Formula	Symmetry	lab value	Theory	Remark	Result
BPS4	I222	BPS4 (alloy, Ibam): band gap 3.3 eV (UV-vis-NIR spectroscopy)	HSE06+D3	doubtful: it relaxed to a cell whose proportions differ from the given one's by over 8%	calculated band gap 3.38 eV
CsK3H4	I4/mmm	-	PET-OMat-S+D3(BJ) (machine-learned potential)	without LO-TO splitting	top optical phonon 705 cm-1
Rb2Zn2H4ClF	I4/mmm	-	r2SCAN+SOC	-	calculated band gap 0.00 eV
ordered Ga0.75Al0.25P0.75Sb0.25	Cm	-	r2SCAN	-	energy of formation -0.45 eV/atom